| Compound | Space group | System | Functional | Remark | Calculated band gap [eV] | observed |
|---|---|---|---|---|---|---|
| β-InSe | P63/mmc | - | HSE | - | 1.01 | band gap 1.34 eV (as the energy of the lowest free exciton, at 17 K, by optical absorption, on a single crystal) |
| Bi<sub>4</sub>SSe<sub>2</sub>Te<sub>3</sub> | - | two-dimensional crystal | GGA-PBE | - | 0.86 | - |
| zinc-blende HfC | F-43m | +2.4% uniaxial strain along [111] | PBE0@PBE | doubtful: the step to a band edge, which was taken from another method's bands, may not hold here | 1.50 | - |
| K2TaNbO6 | P4mm | - | r²SCAN | - | 1.94 | KTa0.5Nb0.5O3 (alloy): band gap 3.6 eV |
| CoAg<sub>2</sub>Cu | P2/m, no. 10 | biaxially strained by +0.8% in the (010) plane | GGA-PBEsol | - | 0.00 | - |
| CrSi2-type TaGe<sub>2</sub> | - | -0.5% uniaxial deformation along [0001] | GGA-PBEsol | - | 0.00 | unstrained TaGe2 (C40, P6222): band gap 0 eV (a metal, no gap) |
| Ga5YN6 | P3m1 | - | r2SCAN0 | - | 3.54 | - |
| C | R-3m, no. 166 | R-3m (form 1) before relaxation | GFN1-xTB (tight binding) | - | 0.00 | C (diamond, Fd-3m): band gap 5.4 eV (298 K) |
| LiNa2CuSe2 | P-6m2 | +0.5% biaxial strain in the (0001) plane | r²SCAN | - | 0.73 | - |
| K<sub>2</sub>NaGaAs<sub>2</sub> | Ibam, no. 72 | biaxially strained by -1% in the (001) plane | PBE0@PBE | - | 2.34 | - |
| Ge<sub>4</sub>SSe<sub>2</sub>Te | Pm, no. 6 | - | LDA | - | 0.51 | - |
| GeBi<sub>2</sub>Te<sub>4</sub> | - | two-dimensional crystal | WC | - | 0.99 | - |
| h-ScN | P6<sub>3</sub>/mmc, no. 194 | - | GW (G0W0 from PBE) | - | 1.55 | ScN (Fm-3m): band gap 0.9 eV |
| BaCd<sub>2</sub>P<sub>2</sub> | P-3m1, no. 164 | biaxially strained by -0.8% in the (0001) plane | HSE | - | 1.24 | unstrained BaCd2P2 (P-3m1): band gap 1.46 eV (powder, photoluminescence) |
| B<sub>6</sub>N<sub>3</sub>AsP<sub>2</sub> | Cm, no. 8 | biaxially strained by +1% in the (001) plane | GGA-PBEsol | - | 0.00 | - |
| NaCl-type BaO | - | - | HSE | - | 3.36 | band gap 3.8 eV |